Computed values

| crystal | space group | system | observed | theory | remark | result |
|---|---|---|---|---|---|---|
| Li2GaAlO4 | C2/m | (010) surface plane, slab thickness = 4.3 Å | - | PBEsol | - | surface energy 2.0 J/m2 |
| Pt2Ni3Cu | P2/m | - | - | LDA | - | volume 12 Å³/atom |
| CrNbSe4 | Pmn21 | two-dimensional structure, 1-layer slab | - | HSE06 | - | calculated band gap 0.0 eV |
| rock salt SrTe | - | (110) surface plane, slab thickness = 11.7 Å | - | PBEsol | - | surface energy 0.7 J/m2 |
| KAs4O6Cl | P6/mmm | Ge substituting for As, 1 in 12 | - | RPBE | - | calculated widest gap near the Fermi level 1.669 eV; calculated gap between filled and empty levels 0.703 eV |
| Tc | - | (0001) film, about 9 Å thick, with Fe for the outermost Tc | - | LDA | - | density of states within about 0.2 eV of the Fermi level 1.934 states/eV per atom; spin polarisation near the Fermi level -58.67 %; largest spin moment on one atom 2.740 μB |
| WSSe | P3m1 | two-dimensional structure, 1-layer slab | - | PBE | doubtful: it includes the strain energy of another functional's geometry | formation energy -0.7 eV/atom |
| WMoS4 | Pm | - | - | PBE | doubtful: it includes the strain energy of another functional's geometry | formation energy -0.8 eV/atom |
| MgPb | C2/m | (100) surface plane, slab thickness = 16.4 Å | - | vdW-DF2 | doubtful | density of states within about 0.2 eV of the Fermi level 0.404 states/eV per atom |
| BiSb3Se2Te4 | Cm | two-dimensional structure, 3 monolayers | - | r²SCAN+D3(BJ) | doubtful | ionization energy 4.7 eV |
| Y3FeCu | P63/m | - | - | MACE-MPA-0 (machine-learned potential) | - | shear modulus (Hill average) 18.39 GPa; Young's modulus (Hill average) 49.07 GPa; elastic constant C11 66.36 GPa; elastic constant C12 32.75 GPa; elastic constant C13 42.02 GPa; elastic constant C33 86.93 GPa |
| HfTiO4 | I-4m2 | (100) surface plane, slab thickness = 5.8 Å | - | PBE+U | doubtful: the cells may differ in a second way, such as a distortion that only some of them made, so their differences needn't come from the stated change | electron affinity 3.7 eV |
| Zn5S3Te2 | C2 | - | - | SevenNet-0 (machine-learned potential) | without LO-TO splitting | highest zone-center phonon frequency 246 cm-1 |
| Mg2Cd3HgTe6 | C2 | - | - | LAK | doubtful: it includes the strain energy of another functional's geometry | energy of mixing from MgHg2Te3 and MgCd2Te3 in the I-4m2 structure 1.311 meV/atom |
| LiMg7 | P-6m2 | Li-site Zr, x_Zr = 16.7% | - | r²SCAN+D3(BJ) | doubtful: differences from other cells or methods may come from unequal k-meshes, smearings or other settings | density of states within about 0.4 eV of the Fermi level 0.414 states/eV per atom |
| WCr2P3 | P-6m2 | neutral antisite W on the Cr sublattice, 24-atom simulation cell | - | PBE | - | density of states within about 0.4 eV of the Fermi level 0.522 states/eV per atom |
| Na2Li | Cmcm | - | - | r²SCAN | - | density of states within about 0.4 eV of the Fermi level 0.454 states/eV per atom; energy of mixing from Na and Li in the P63/mmc structure 37.75 meV/atom |
| CeTe | Pm-3m | (110) surface plane, slab thickness = 10.6 Å | - | LDA | - | calculated band gap 0.0 eV |
| Pb2Si2Ge3C | Fmm2 | - | - | PBE | doubtful: it includes the strain energy of another functional's geometry | energy of mixing from PbSiGe2 and PbSiC2 in the P-4m2 structure 82.05 meV/atom |
| Sn2S3Te | P3m1 | S-site As (site 2 of 3), site fraction 1/12 | - | rev-vdW-DF2 | - | density of states within about 0.4 eV of the Fermi level 0.339 states/eV per atom |
| Ga3Al2As5 | Cm | neutral missing As atom (site 2 of 3), 30-atom simulation cell | - | PBE | doubtful | net spin moment of the cell 0.106 μB; largest spin moment on one atom 0.006 μB |
| InBP2 | R3m | - | - | MACE-MPA-0 (machine-learned potential) | - | bulk modulus 72 GPa |
| Nb2Mn | P-3m1 | - | - | PBE | - | lowest optical phonon at the zone centre (negative if imaginary) 194.7 cm⁻¹ |
| Zr3TiC4 | Pm-3m | neutral missing Zr atom, supercell size: 32 atoms, reference: pure elements | - | rSCAN | doubtful: it includes the strain energy of another functional's geometry | formation energy 9.5 eV |
| TiHf2NbO8 | Pmmm | neutral Hf vacancy (site 1 of 2), 36-atom cell | - | LDA | - | mean outward shift of the defect site's first shell of neighbours 0.180 Å; largest shift of a host atom 0.236 Å |
| NbMoS4 | C2/m | sheet, 2 layers | - | PBE+D3(BJ) | - | mean distance to the nearest neighbour 2.417 Å; height between the outermost atoms 9.110 Å; mean spacing of the layers 5.966 Å |
| W2MoGe2Si4 | Fmm2 | neutral antisite Ge on the Si sublattice (next to 1 Ge, 3 Mo, 4 Si and 2 W), 27-atom simulation cell | - | r²SCAN | - | density of states within about 0.4 eV of the Fermi level 0.133 states/eV per atom |
| WMoTe4 | Cm | two-dimensional structure, 2 monolayers | - | r²SCAN+rVV10 | - | mean distance to the nearest neighbour 2.720 Å; height between the outermost atoms 10.74 Å; mean spacing of the layers 7.150 Å |
| MgZnO2 | R3m | (11-20) surface plane, slab thickness = 6.5 Å | MgZnO2 (alloy, P63mc): band gap 4.5 eV (film) | HSE06@PBE | - | calculated band gap 3.8 eV |
| Hf2CN | P4/mmm | - | - | optB88-vdW | - | density of states within about 0.4 eV of the Fermi level 0.226 states/eV per atom; energy of mixing from HfN and HfC in the Fm-3m structure -64.17 meV/atom |
| NbSi3C4 | P3m1 | neutral missing C atom (site 1 of 4), supercell size: 32 atoms, reference: pure elements | - | PBEsol | doubtful: it includes the strain energy of another functional's geometry | formation energy 2.9 eV |
| MgBrI | - | two-dimensional structure | - | PBEsol | - | electron affinity 2.7 eV |